Computed values

rock salt TiN, point defect B_{N}, on 1 of 16 sublattice sites / r²SCAN / lattice constant a: 4.254 Å / mean distance from the doped site to its 6 nearest neighbours: 2.127 Å / change in volume per atom: 1.030 %
B1 ZrN / GGA-PBE / lattice constant a: 4.594 Å / density: 7.208 g/cm³ / mean distance to the nearest neighbour: 2.297 Å / mean distance from Zr to its 6 nearest neighbours: 2.297 Å; vs experiment: a = 4.578 Å, density 7.09 g/cm³ (fcc)
SnZnSe2 [R3m], Bi substituting for Se (next to 3 Sn), 1 in 14 / PBE+D3(BJ) / lattice constant a: 3.989 Å / lattice constant c: 23.50 Å / mean distance from the doped site to its 3 nearest neighbours: 2.946 Å / change in volume per atom: 0.513 %
YSc2InN4 [I4/mmm] / r²SCAN / lattice constant a: 4.668 Å / lattice constant c: 9.250 Å
triclinic Al2GaSc3N6 [P1], point defect In_{Al} (site 1 of 2), on 1 of 4 sublattice sites / GGA-PBEsol / lattice constant a: 3.364 Å / lattice constant b: 5.073 Å / lattice constant c: 9.046 Å / mean distance from the doped site to its 4 nearest neighbours: 2.134 Å / change in volume per atom: 3.797 %
monoclinic MoW2S6 [Cm] / PBE+D3(BJ) / lattice constant a: 12.18 Å / lattice constant b: 3.156 Å / lattice constant c: 9.452 Å / density: 6.994 g/cm³ / mean distance to the nearest neighbour: 2.403 Å / β of the conventional cell: 120.9 °
monoclinic InAl2P2As [Cm], point defect Se_{P} (site 3 of 4), x_Se = 25% / GGA-PBE / lattice constant a: 21.73 Å / lattice constant b: 4.036 Å / lattice constant c: 7.105 Å / mean distance from the doped site to its 4 nearest neighbours: 2.655 Å / change in volume per atom: 3.540 %
Sn3GeTe4 [Cm], under +1.2% of biaxial strain in the (10-10) plane ({211} on the underlying cubic axes) / GGA-PBEsol / lattice constant a: 8.809 Å / lattice constant b: 8.865 Å / lattice constant c: 6.230 Å
tetragonal ordered MgSn0.5Si0.5N2 [I-4], point defect Al_{Si}, on 1 of 4 sublattice sites / GGA-PBEsol / lattice constant a: 4.717 Å / lattice constant c: 8.897 Å / mean distance from the doped site to its 4 nearest neighbours: 1.883 Å / change in volume per atom: 1.412 %
WMoSe4 [P-6m2], Bi substituting for Se (next to 3 W), 1 in 16 / PBE+D3(BJ) / lattice constant a: 3.280 Å / lattice constant c: 12.99 Å / mean distance from the doped site to its 3 nearest neighbours: 2.869 Å / change in volume per atom: 2.099 %
BaCd11 [I41/amd], Ag substituting for Cd (site 2 of 3), 1 in 22 / r²SCAN / lattice constant a: 12.05 Å / lattice constant c: 7.736 Å / mean distance from the doped site to its 12 nearest neighbours: 3.196 Å / change in volume per atom: -0.816 %
monoclinic ordered Cd0.4Hg0.2Zn0.4S [Cm] / GGA-PBE / lattice constant a: 13.43 Å / lattice constant b: 4.042 Å / lattice constant c: 9.980 Å / density: 5.020 g/cm³ / mean distance to the nearest neighbour: 2.444 Å / β of the conventional cell: 119.0 °